Crystal	Space group	Case	Functional	Remark	Result	experiment
LaMnSi	P4/nmm	-	DFT-PBEsol	-	density of states within about 0.2 eV of the Fermi level 0.779 states/eV per atom; spin polarisation near the Fermi level -65.46 %; largest spin moment on one atom 1.793 μB	ordered moment 3.27 μB (powder, for Mn, 1.4 K, neutron diffraction)
TiTa8 (100) surface	I4/mmm	t_film = 4.9 Å	DFT-r2SCAN	doubtful	density of states within about 0.2 eV of the Fermi level 0.818 states/eV per atom	-
Y4PdCu2Zn (11-20) surface	R-3m	t_film = 7.3 Å	DFT-r2SCAN	-	density of states within about 0.2 eV of the Fermi level 0.835 states/eV per atom	-
ScCoC2 (100) surface	P4/nmm	t_film = 11.6 Å	DFT-HSE06	-	density of states within about 0.2 eV of the Fermi level 0.123 states/eV per atom	-
NbRu3 (100) surface	I4/mmm	t_film = 5.8 Å	optB88-vdW	-	density of states within about 0.2 eV of the Fermi level 1.376 states/eV per atom	-
TiPdNiAl	F-43m	-	DFT-r2SCAN	-	density of states within about 0.2 eV of the Fermi level 0.811 states/eV per atom; mean Fermi velocity 3.295 10⁵ m/s	-
Pt2Pd2Ni5	C2/m	(100) surface, 10.4 Å film	DFT-PBEsol	-	density of states within about 0.2 eV of the Fermi level 1.656 states/eV per atom; spin polarisation near the Fermi level -65.89 %; largest spin moment on one atom 0.866 μB	-
Ta4Mn (110) surface	I4/m	t_film = 10.2 Å	DFT-r2SCAN	-	density of states within about 0.2 eV of the Fermi level 0.810 states/eV per atom	-
PoSe3	Im-3m	-	SCAN+rVV10	-	density of states within about 0.2 eV of the Fermi level 0.557 states/eV per atom; mean Fermi velocity 13.15 10⁵ m/s	-
Ca6Zn5Ga	Cmmm	(010) surface, 15.3 Å film	vdW-DF	-	density of states within about 0.2 eV of the Fermi level 0.691 states/eV per atom	-
V2ZnN	R-3m	-	optB88-vdW	-	density of states within about 0.2 eV of the Fermi level 0.617 states/eV per atom; mean Fermi velocity 3.079 10⁵ m/s	-
Pt2Ni5 (100) surface	C2/m	t_film = 11.9 Å	DFT-r2SCAN	-	density of states within about 0.2 eV of the Fermi level 1.011 states/eV per atom; spin polarisation near the Fermi level -69.00 %; largest spin moment on one atom 1.019 μB	-